First-principles data

- LiTi16Fe15 (No. 225): DFT-r2SCAN G-modulus 110 GPa, Young's modulus E 277 GPa
- CaRhIn4 (No. 51): DFT-r2SCAN G-modulus 38 GPa, Young's modulus E 97 GPa
- ErInTe2 (No. 166): DFT-HSE06 (remark: 4f levels left out) computed E_g^dir 1.36 eV
- Ag2HgSiSe4 (No. 121): the study of doping limits (r²SCAN, against HSE06's band edges) CBM energy minus n-type Fermi-level pinning energy 0.06 eV, p-type doping limit relative to the valence band maximum 0.28 eV, lower of the n-type and p-type doping limits 0.06 eV
- AgScSe2 (No. 160): r²SCAN+rVV10 G-modulus 16 GPa, Young's modulus E 45 GPa
- Cu2CdGeTe2S2 (No. 5): DFT-r2SCAN magnetic moment 0.00 Bohr magnetons per atom
- scheelite-type YVO4 (I41/a), (112) surface, on: cation: DFT-r2SCAN (remark: with the H2O split) ΔE_ads(H2O) at a metal/metalloid cation site -1.65 eV, E_ads(CO) − E_ads(H2O) on a metal or metalloid ion 1.14 eV
- Er2MoO6 (No. 15): DFT-HSE06 V/N 12.4 A^3/atom [experimental value: volume 12.58 Å³/atom (diffraction)]
- Ni2TiIn (Fm-3m), (110) surface, no spin: DFT-PBEsol surface formation energy 1.73 J/m2
- GaAl3Sb4 (No. 215): the study of doping limits (r²SCAN+rVV10, against HSE06's band edges) CBM energy minus n-type Fermi-level pinning energy -0.43 eV, p-type doping limit relative to the valence band maximum -0.56 eV
- Bi2Sn3Te6 (No. 166): r²SCAN+rVV10 density 6.97 g/cm3, energy above the convex hull of competing phases 0 meV/atom, cohesive energy of the solid 3.02 eV/atom
- NdNi2As2 (No. 139): DFT-r2SCAN ΔH_f -0.87 eV/atom
- Ga3AlP4 (No. 121), cobalt-on-aluminum substitution: r²SCAN, against HSE06's band edges donor ionisation energy (E_C − E_D) 2.04 eV, E_A − E_V 0.66 eV, min(E_T − E_V, E_C − E_T) for the deepest defect level 0.66 eV
- (31-2) Ta2V3C4 surface (No. 12): the study of adsorption in HSE06+D4 (starting from r²SCAN's structures) energy change on oxygen adsorption using the HSE06 hybrid functional with Grimme's D4 dispersion -1.51 eV
- Ag2Te4O11 (P-1), (001) surface: HSE06, as a correction to r²SCAN E_vac − E_C (HSE06) 3.71 eV, IP_HSE06 6.61 eV
- Mn3Ni9Ga3Al (No. 221): DFT-r2SCAN density 8.19 g/cm3, energy above the convex hull of competing phases 30 meV/atom, cohesive energy of the solid 4.35 eV/atom, density of states at the Fermi energy 0.63 per eV per atom
- (100) AuIrSe4 surface (No. 10): band alignment in G0W0 (on r²SCAN's bands) IP (G0W0, most stable surface) 6.30 eV, G0W0 electron affinity 5.74 eV
- (211) HfNi4As2 surface (No. 136): RPBE E_ads(H) from RPBE -0.59 eV, RPBE adsorption energy of CH3 0.55 eV, ΔE(*H) − ΔE(*CH3) (GGA-RPBE) -1.14 eV
- arsenopyrite-type IrN2, interstitial palladium atom: DFT-r2SCAN change in cell volume induced by one extra palladium atom 20.9 Å³, net cell magnetic moment change ΔM for one added Pd atom 0.00 μB
- GdPt2Zn3 (P6/mmm), (10-10) surface: DFT-r2SCAN surface formation energy 1.35 J/m2
- Sr3In2UO9 (P21/c), (10-1) surface: DFT-r2SCAN ionization potential 4.19 eV
- MgMoO4 (No. 2), nonmagnetic calculation: DFT-r2SCAN G-modulus 43.1 GPa, Young's modulus E 117 GPa
- (001) TaNi3 surface (No. 59), nonmagnetic calculation: r²SCAN+rVV10 surface formation energy 2.78 J/m2
- MgBe2Te3 (Cmc21), (100) surface: r²SCAN+rVV10 surface formation energy 0.44 J/m2